Calculated properties

Crystal; Symmetry; Case; Functional; Remark; Result; experiment
Sb₂Te₃; -; Si_Sb in a sheet, x_Si = 5.56%; HSE06; -; "theoretical largest energy gap near the Fermi level 0.497 eV; theoretical HOMO-LUMO energy gap ΔE_HL 0.268 eV; total magnetization of the cell 1 μB; largest atomic spin magnetic moment 0.138 μB"; -
SiC; P63/mmc; -; LDA (VWN); -; theoretical band gap 0.00 eV; SiC (4H polytype, P63mc): band gap = 3.26 eV
ZnScGaO4; R3m; neutral Ga vacancy, 28-atom cell; RPBE; -; "total magnetization of the cell 3 μB; largest atomic spin magnetic moment 0.208 μB"; -
monoclinic Hf₂PS₂Cl; #6; -; SevenNet-l3i5+D3(BJ) (machine-learned potential); -; E_form -1.43 eV/atom; -
(11-20)-oriented rhombohedral ZnSiN₂ surface; #166; t_film = 5.6 Å; PBEsol; -; electron affinity χ 4.25 eV; -
trigonal MoSeTe; #156; 2D form, N = 3 layers; HSE06@PBE; doubtful; VBM depth below vacuum 5.08 eV; -
(001)-oriented orthorhombic AlCu surface; #59; t_film = 15.5 Å; PBE+D3(BJ); -; WF 4.19 eV; -
cubic Cd₂Sb₂O₇; #227; -; PBEsol; -; a-axis length 10.33 Å; a = 10.18 Å (cubic, romeite type)
tetragonal BaTi₂As₂O; #123; -; PBEsol; -; D(E) averaged from about 0.4 eV below to about 0.4 eV above E_F 0.617 states/eV per atom; -
monoclinic LuTaO₄; #7; -; HSE06; -; theoretical band gap 5.32 eV; -
hexagonal WMoTe₄; #187; v_Mo×, 24-atom simulation cell, -1.5% equibiaxial strain parallel to (0001); rev-vdW-DF2; -; "mean radial shift ⟨Δr⟩ of the defect's first neighbours (negative if inward) -0.079 Å; maximum host-atom displacement Δr_max 0.092 Å"; -
rhombohedral Ru₄GeSi₃; #146; v_Ge×, 32-site supercell, all Δμ = 0 relative to the elemental phases; PBEsol; -; formation enthalpy 2.56 eV; -
CoAg; P-6m2; (11-20) surface, 4.1 Å film; PBE; -; surface energy per unit area 1.13 J/m^2; -
HfZrCO; R3m; -; r²SCAN; -; D(E) averaged from about 0.4 eV below to about 0.4 eV above E_F 0.278 states/eV per atom; -
stannite Cu₂CdSnSe₄; #121; Sb_Sn, 1-in-4 replacement; PBEsol; -; "a-axis length 5.823 Å; c 11.42 Å; ⟨d_NN⟩ (dopant site, 4-fold coordination) 2.670 Å; ΔV/V (per-atom volumes) 0.616 %"; -
In3GaAs4; P-43m; neutral In-on-As antisite, 32-atom cell; PBEsol; -; "total magnetization of the cell 0.022 μB; largest atomic spin magnetic moment 0.002 μB"; -